First-principles data

Formula & Symmetry & Case & Theory & Work function [eV] & experimental value \\
\hline
rock-salt TiN & Fm$\bar{3}$m & (110) surface plane, 9.0 Å slab & rVV10 & 3.39 & TiN (Fm-3m): work function = 4.7 eV \\
NbS$_2$ & - & two-dimensional crystal & optB88-vdW & 6.16 & - \\
δ-Pd$_2$Al$_3$ & - & (0001) surface plane, 10.4 Å slab & DFT (PBE) & 4.02 & - \\
hexagonal Ta$_5$NbN$_6$ & P$\bar{6}$2m & (10$\bar{1}$0) surface plane, 9.0 Å slab & r2SCAN meta-GGA & 4.69 & - \\
orthorhombic MoCo$_2$B$_4$ & Immm & (001) surface plane, 18.5 Å slab & DFT-LDA & 5.39 & - \\
rhombohedral HfSn & R$\bar{3}$m & (11$\bar{2}$0) surface plane, 11.2 Å slab & DFT (PBE) & 3.55 & - \\
Re3Ni & - & (0001) film, about 9 Å thick, with Pd for the outermost Ni & PW91 & 5.08 & - \\
tetragonal Pd$_4$Se & P$\bar{4}$2$_1$c & (001) surface plane, 8.5 Å slab & DFT (PBEsol) & 4.84 & - \\
Sb2InP3 & P-6m2 & (11-20) surface, 9.2 Å film & PBE+D3(BJ) & 4.37 & - \\
alpha-CuV2O6 & P-1 & (100) surface, 13.3 Å film & DFT-LDA & 6.49 & - \\
W3GeSi5 & Fmm2 & (010) surface, 20.5 Å film & r2SCAN+SOC & 4.24 & - \\
CrB-type CaSi & - & (001) surface plane, 11.7 Å slab & DFT (PBE) & 3.33 & - \\
orthorhombic HfTaSi & Fmmm & (110) surface plane, 6.7 Å slab & DFT (PBE) & 3.67 & - \\
face-centered cubic Au & - & (110) surface plane, 13.0 Å slab & PBEsol+D3(BJ) & 5.01 & work function = 5.2 eV (fcc, single crystal, (110) face) \\
monoclinic MoReS$_4$ & Pm & two-dimensional crystal, 1-layer slab & DFT (PBE) & 4.34 & - \\
rhombohedral In$_4$Te$_3$ & R$\bar{3}$m & (10$\bar{1}$1) surface plane, 7.4 Å slab & DFT-LDA & 4.28 & - \\
trigonal ZrV$_2$N$_3$ & P$\bar{3}$m1 & (10$\bar{1}$0) surface plane, 7.8 Å slab & vdW-DF2 & 4.22 & - \\
NbRu2Al & Fm-3m & (110) surface, 8.7 Å film & DFT (PBEsol) & 4.58 & - \\
orthorhombic PtGe$_2$ & Pnnm & (010) surface plane, 9.3 Å slab & revPBE & 4.44 & - \\
fcc Pd & - & (111) surface plane, 6.7 Å slab & DFT (PBEsol) & 5.37 & work function = 5.67 eV ((111) face, from a review of measurements) \\
C54-TiSi$_2$ & - & (100) surface plane, 7.1 Å slab & DFT (PBE) & 3.94 & TiSi2 (Fddd): work function = 3.95 eV \\
hcp Cu & P63/mmc & (0001) surface, 8.4 Å film & DFT (PBE) & 4.76 & Cu (fcc, Fm-3m): work function = 4.65 eV (polycrystal, photoelectric) \\
cubic V$_2$MoRu & Fm$\bar{3}$m & (110) surface plane, 8.5 Å slab & DFT (PBEsol) & 4.76 & - \\
rhombohedral La$_2$SbBi & R$\bar{3}$m & (11$\bar{2}$0) surface plane, 6.9 Å slab & DFT (PBE) & 3.47 & - \\